DFT results

Within rev-vdW-DF2, α-Mg3Bi2 (space group P-3m1) is found to have an a of 4.679 Å and a c-axis length of 7.428 Å. When Mg3Bi2 (P-3m1) is measured, a = 4.675, c = 7.39 Å (hexagonal).

bowieite (Rh2S3) was studied in PBE+D3, where its a equals 8.445 Å, its unit-cell parameter b equals 5.980 Å and its c-axis length equals 6.118 Å. Experimentally, Rh2S3 (Pbcn) has a = 8.462, b = 5.985, c = 6.138 Å (diffraction, on the paper's own axes).

Within HSE06, Pt2Si (space group I4/mmm, #139) is found to have an a of 3.933 Å and a c-axis length of 5.955 Å. As measured, it has a = 3.948, c = 5.963 Å (diffraction).

trirutile CoSb2O6 was studied in MS2, where its a equals 4.677 Å and its c-axis length equals 9.379 Å. When it is measured, a = 4.649, c = 9.276 Å (trirutile).

CaMn2O4 (space group Pbcm, #57) was studied in BLYP, where its a equals 3.321 Å, its unit-cell parameter b equals 10.290 Å and its c-axis length equals 9.758 Å. As measured, it has a = 3.127, b = 9.899, c = 9.627 Å (2 K, diffraction, on the paper's own axes).

TbB2 (space group P6/mmm, #191) was studied in B3LYP, where its a equals 3.316 Å and its c-axis length equals 3.932 Å. Experiment gives it a = 3.28, c = 3.86 Å (hexagonal).

Fe2MnSi (space group Fm-3m) was studied in optB86b-vdW, where its a equals 5.557 Å. In the lab, it shows a = 5.663 Å (L21, 298 K).

Within revPBE, CsCl-type TmAu is found to have an a of 3.578 Å. Experiment gives TmAu (Pm-3m) a = 3.52 Å (diffraction).

Within RPBE, CdSb (space group Pbca) is found to have an a of 6.702 Å, a unit-cell parameter b of 8.528 Å and a c-axis length of 8.851 Å. Experiment gives it a = 6.47 Å (300 K, on the paper's own axes).

B11 TiAu (space group P4/nmm, #129) was studied in r2SCAN, where its a equals 3.332 Å and its c-axis length equals 6.097 Å. As measured, it has a = 3.33 Å (TiCu type (B11), room-temperature phase).

Within r²SCANh, BiPS4 (space group Ibca, #73) is found to have an a of 11.199 Å, a unit-cell parameter b of 10.655 Å and a c-axis length of 19.931 Å. In the lab, BiPS4 (Ibca) shows a = 10.601, b = 11.112, c = 19.661 Å (diffraction, on the paper's own axes).

Within SCAN, Heusler Pd2TiSn is found to have an a of 6.394 Å. In the lab, it shows a = 6.335 Å (cubic MnCu2Al-type full Heusler, 300 K, powder XRD).

rutile GeO2 (space group P42/mnm) was studied in B3LYP, where its a equals 4.452 Å and its c-axis length equals 2.883 Å. As measured, it has a = 4.4, c = 2.87 Å (C4 (rutile) type).

LaNiC2 (space group Amm2, #38) was studied in HSE06, where its a equals 3.963 Å, its unit-cell parameter b equals 4.529 Å and its c-axis length equals 6.144 Å. Experimentally, it has a = 3.957, b = 4.561, c = 6.199 Å (orthorhombic CeNiC2 type, 300 K, neutron powder diffraction, on the paper's own axes).

Heusler Mn2VAl (space group Fm-3m, #225) was studied in r2SCAN, where its a equals 6.065 Å. Experimentally, Mn2VAl (Fm-3m) has a = 5.897 Å (L2_1).

Cr3C2 (space group Pnma, #62) was studied in AM05, where its a equals 5.413 Å, its unit-cell parameter b equals 2.757 Å and its c-axis length equals 11.341 Å. Experiment gives Cr3C2 (Pnma) a = 5.533, b = 2.829, c = 11.472 Å (diffraction, on the paper's own axes).

Hf2InC MAX phase (space group P6_3/mmc, #194) was studied in rVV10, where its a equals 3.345 Å and its c-axis length equals 14.913 Å. When it is measured, a = 3.309, c = 14.723 Å (powder).

Within revPBE+D3, Eu3Sb4S9 (space group Pnma, #62) is found to have an a of 16.002 Å, a unit-cell parameter b of 3.950 Å and a c-axis length of 23.026 Å. In experiments on it, a = 16.495, b = 4.031, c = 23.843 Å (diffraction, on the paper's own axes).

Within r²SCAN+D4, rocksalt BaSe (space group Fm-3m, #225) is found to have an a of 6.627 Å. In the lab, it shows a = 6.6 Å.

Within r²SCAN+U, rutile-type CoF2 is found to have an a of 4.689 Å and a c-axis length of 3.189 Å. In the lab, it shows a = 4.7, c = 3.18 Å (rutile).

Within BLYP, Sr5Nb4O15 (space group P-3c1, #165) is found to have an a of 5.762 Å and a c-axis length of 23.537 Å. As measured, Sr5Nb4O15 (P-3c1) has a = 5.655 Å (powder X-ray diffraction).

K3Ta2AsS11 (space group Cc, #9) was studied in r2SCAN, where its a equals 14.444 Å, its unit-cell parameter b equals 12.679 Å, its c-axis length equals 9.607 Å and its lattice angle β equals 99.81 deg.

Cs2AgVS4 (space group Fddd, #70) was studied in HSE06+D3, where its a equals 5.771 Å, its unit-cell parameter b equals 13.765 Å and its c-axis length equals 23.448 Å. Experimentally, Cs2AgVS4 (Fddd) has a = 5.846, b = 13.943, c = 24.241 Å (diffraction, on the paper's own axes).

CeRh3 (space group Pm-3m, #221) was studied in r²SCAN0, where its a equals 3.996 Å. Measurements on CeRh3 (Pm-3m) find a = 4.023 Å (Cu3Au type).